Computed values

Calculations on SnSTe [No. 11] with r²SCAN+rVV10 yield a lattice constant a of 6.279 Å, a b of 4.014 Å, a unit-cell parameter c of 6.927 Å, a crystal density of 5.458 g/cc, a ⟨d_NN⟩ of 2.716 Å and a mean nearest-neighbour (NN) distance of sulfur for a coordination number of 3 of 2.606 Å.
Calculations on an aluminum-on-germanium substitution (Al_Ge) in a sheet of GeO (25% Al-doped) with SCAN+rVV10 (remark: doubtful) yield an ionization energy of 4.2 eV.
With GGA-PBEsol, we obtain for a (010) slab of Pb3SeTe2 [No. 59] (6.4 Å thick film) an ionization energy of 4.4 eV.
Calculations on a strontium-on-yttrium substitution (Sr_Y) (14-fold site) in Y3ZrRh4 [No. 123] (1 in every 12 substituted) with r²SCAN yield a ΔE_sub of 1.5 eV.
Calculations on MgY2Ga2 [No. 127] with DFT-LDA (remark: doubtful: it includes the strain energy of another functional's geometry) yield a formation energy of -0.6 eV atom⁻¹.
Measurements on Li2ZnSnS4 (Pc) find a band gap of 2.87 eV (powder, diffuse reflectance). Calculations on Li2ZnSnS4 [Pc] with HSE yield a theoretical widest DOS gap near the Fermi level E_F of 3.417 eV and a theoretical energy separation between the highest filled and lowest empty states of 3.417 eV.
Calculations on a (001) slab of Ti3W [No. 63] (8.8 Å thick film) with WC yield a D(E) averaged from about 0.2 eV below to about 0.2 eV above E_F of 1.390 states/eV per atom.
With optB88-vdW, we obtain for a neutral selenium antisite on the platinum site (Se_Pt) (site 2 of 5) in PtSeTe [No. 156] (45-atom cell, chemical potentials of the pure elements) (remark: doubtful: it includes the strain energy of another functional's geometry) a defect formation energy of 1.4 eV.
With LAK, we obtain for a 2D sheet of ZrTi2SnSe8 a CBM depth below vacuum of 5.6 eV.
Calculations on a (010) slab of CsRbPdSe2 [No. 44] (11.4 Å thick film) with TM yield a theoretical smallest direct gap of 0.770 eV.
Calculations on a neutral Se vacancy in a sheet of PtPd2Te3Se3 (36-atom cell) with HSE yield a vertical height h between the lowest and highest atoms of 2.776 Å, an average outward breathing displacement of the defect's nearest neighbours of 0.036 Å and a largest atomic shift in the host crystal of 0.091 Å.
Calculations on Pt substituting for V in C15 TaV2 [Fd-3m] (1 in 16) with r²SCAN+rVV10 yield a D(E) averaged from about 0.4 eV below to about 0.4 eV above E_F of 0.663 states/eV per atom.
With GGA-PBEsol, we obtain for neutral lithium in an interstitial position (Li_i) in ordered Cd0.2Zn0.8Se0.8Te0.2 [No. 8] (periodic cell with 30 atoms) a theoretical energy separation between the highest filled and lowest empty states of 0.000 eV.
Calculations on Mn4GaC2As [P-6m2] with GGA-PBEsol yield a volume of 11 A^3/atom.
Calculations on Cd substituting for Al (9-fold site) in PdAl5 [I4/mcm] (1 in 40) with r²SCAN yield a lattice constant a of 6.385 Å, a unit-cell parameter c of 9.944 Å, a mean dopant–neighbour distance over the 9 closest atoms of 2.856 Å and a ΔV_atom/V_atom of 0.609 %.
With r²SCAN+rVV10+SOC, we obtain for YWN3 [No. 63] (remark: doubtful: it includes the strain energy of another functional's geometry) a formation energy of -1.2 eV atom⁻¹.
In experiments on bulk Ag2CdGeS4 (Pna21), the band gap is 2.32 eV (UV/vis/NIR diffuse reflectance). Calculations on the (100) surface of Ag2CdGeS4 [I-42m] (8.4 Å film) with HSE12 yield a theoretical smallest direct gap of 1.926 eV.
Calculations on Fr2AsCl5 [No. 107] with r²SCANh yield a theoretical widest DOS gap near the Fermi level E_F of 4.154 eV and a theoretical energy separation between the highest filled and lowest empty states of 4.154 eV.
With HSE, we obtain for a (11-20) slab of ScAgGa [No. 194] (8.9 Å thick film) a theoretical VBM–CBM gap of 0.0 eV.
With r²SCAN, we obtain for the (10-10) surface of GdPt2In [P63/mmc] (3.9 Å film) (remark: doubtful) a spin polarization near E_F of 9.86 %.
With HSEsol, we obtain for a (100) slab of ordered In0.8Ga0.2N [No. 44] (6.9 Å thick film) (remark: doubtful: it includes the strain energy of another functional's geometry) an E_surf of 1.6 J/m2.
With GGA-PBEsol, we obtain for an yttrium-on-calcium substitution (Y_Ca) in Ca2MgCu4Si3 [No. 21] (1 in every 6 substituted) a ΔE_sub of -0.9 eV.
In experiments on undoped TeO2 (α, P41212), the optical gap is 3.75 eV. Calculations on N substituting for O (site 2 of 3) in TeO2 [Ima2] (1 in 32) with HSE yield a theoretical widest DOS gap near the Fermi level E_F of 2.032 eV, a theoretical energy separation between the highest filled and lowest empty states of 1.145 eV, a total spin moment m_s of the cell of 1 μB and a largest atomic spin magnetic moment of 0.207 μB.
Calculations on BaBi2O4 [No. 166] with HSE06+D3 yield a lattice constant a of 4.010 Å, a unit-cell parameter c of 31.01 Å, a crystal density of 7.144 g/cc, a ⟨d_NN⟩ of 2.188 Å and a mean interlayer distance of 10.34 Å.